DFT results

Pd3TaTi2Si3 in Amm2 | r2SCAN meta-GGA | DOS near EF (about ±0.2 eV) 0.440 states/eV per atom
NbTaC2 in R-3m | r2SCAN meta-GGA | DOS near EF (about ±0.2 eV) 0.333 states/eV per atom | mean magnitude of the group velocity on the Fermi surface 7.699 10⁵ m/s
Cu2Li in P6/mmm | DFT (PBE) | DOS near EF (about ±0.2 eV) 0.289 states/eV per atom | mean magnitude of the group velocity on the Fermi surface 9.777 10⁵ m/s
GeC in Pmma | SCAN | DOS near EF (about ±0.2 eV) 0.186 states/eV per atom
PdCa2O3 in Immm, on the lattice of Sr2PdO3 | DFT-LDA (remark: doubtful) | DOS near EF (about ±0.2 eV) 0.133 states/eV per atom
VTiCN in R3m, -1% uniaxial strain along [0001] | DFT-LDA | DOS near EF (about ±0.2 eV) 0.404 states/eV per atom | mean magnitude of the group velocity on the Fermi surface 4.512 10⁵ m/s | strain energy Es 1.419 meV atom⁻¹ | longitudinal stress in uniaxial tension (+) or compression (−) -5.045 GPa
RuTlK2F6 in Fm-3m | DFT (PBEsol) | DOS near EF (about ±0.2 eV) 0.757 states/eV per atom | electron spin polarization in an energy window around EF -100 % | largest local magnetic moment (spin contribution) 0.629 Bohr magnetons
beta-Co | DFT (PBEsol) | DOS near EF (about ±0.2 eV) 1.140 states/eV per atom | mean magnitude of the group velocity on the Fermi surface 3.758 10⁵ m/s | electron spin polarization in an energy window around EF -73.03 % | G_Hill 116.9 GPa | Young's modulus E in the Hill approximation 302.2 GPa | C11 333.8 GPa; vs lab value: Young's modulus 199.7 GPa (β (fcc), 298 K), C11 225 GPa (298 K); Co (P63/mmc): shear modulus 77.47 GPa (averaged experimental value referred to 0 K)
ZrHf2Y in Pmm2 | WC | DOS near EF (about ±0.2 eV) 0.814 states/eV per atom | mean magnitude of the group velocity on the Fermi surface 2.819 10⁵ m/s
NbTaTiC3 in P3m1, +0.75% biaxial strain in the (10-10) plane | DFT (PBE) | DOS near EF (about ±0.2 eV) 0.317 states/eV per atom
CuInTe2 in R3m, +1.6% biaxial strain in the (0001) plane | DFT (PBEsol) | DOS near EF (about ±0.2 eV) 0.126 states/eV per atom | strain energy Es 4.086 meV atom⁻¹ | average in-plane normal stress (+ tensile, − compressive) 1.480 GPa | mean magnitude of the group velocity on the Fermi surface 3.881 10⁵ m/s
CrN in P-6m2, +2.4% biaxial strain in the (11-20) plane | DFT (PBEsol) | DOS near EF (about ±0.2 eV) 0.712 states/eV per atom | mean magnitude of the group velocity on the Fermi surface 3.285 10⁵ m/s
Heusler InAg2Li, +2% uniaxial strain along [111] | RPBE | DOS near EF (about ±0.2 eV) 0.281 states/eV per atom | mean magnitude of the group velocity on the Fermi surface 12.27 10⁵ m/s
C15 W2Hf in Fd-3m | DFT (PBE) | DOS near EF (about ±0.2 eV) 0.440 states/eV per atom
BiMg in P-6m2, +2% biaxial strain in the (0001) plane | DFT (PBE) | DOS near EF (about ±0.2 eV) 0.528 states/eV per atom | mean magnitude of the group velocity on the Fermi surface 9.737 10⁵ m/s
FeMnLaGe2 in I-4m2, +4.5% uniaxial strain along [110], other dimensions held | DFT (PBE) | DOS near EF (about ±0.2 eV) 1.057 states/eV per atom | electron spin polarization in an energy window around EF -8.93 % | largest local magnetic moment (spin contribution) 2.673 Bohr magnetons | strain energy Es 43.84 meV atom⁻¹ | longitudinal stress in uniaxial tension (+) or compression (−) 6.604 GPa
Ni2YB2C in I4/mmm, -2% biaxial strain in the (001) plane | r2SCAN meta-GGA | DOS near EF (about ±0.2 eV) 0.483 states/eV per atom
GeTa2C2Sn in P3m1, +1% biaxial strain in the (0001) plane | DFT (PBE) | DOS near EF (about ±0.2 eV) 0.559 states/eV per atom | strain energy Es 2.480 meV atom⁻¹ | average in-plane normal stress (+ tensile, − compressive) 2.059 GPa
Fe3Co in P4/mmm | DFT (PBE) | DOS near EF (about ±0.2 eV) 0.487 states/eV per atom | largest local magnetic moment (spin contribution) 2.669 Bohr magnetons
Bi2CoAlO6 in P4/mmm | DFT (PBE) | DOS near EF (about ±0.2 eV) 0.299 states/eV per atom | electron spin polarization in an energy window around EF -57.92 % | largest local magnetic moment (spin contribution) 0.521 Bohr magnetons
Zr2Au in I4/mmm | r2SCAN meta-GGA (remark: doubtful) | DOS near EF (about ±0.2 eV) 0.451 states/eV per atom
CuRu7 in P4/mmm | vdW-DF | DOS near EF (about ±0.2 eV) 1.742 states/eV per atom
SiC in P-6m2 | rev-vdW-DF2 | DOS near EF (about ±0.2 eV) 0.289 states/eV per atom | mean magnitude of the group velocity on the Fermi surface 10.82 10⁵ m/s | relative energy vs. the R3m polymorph 1383 meV atom⁻¹
PbRuPAs in P3m1 | DFT-LDA | DOS near EF (about ±0.2 eV) 0.590 states/eV per atom | mean magnitude of the group velocity on the Fermi surface 4.891 10⁵ m/s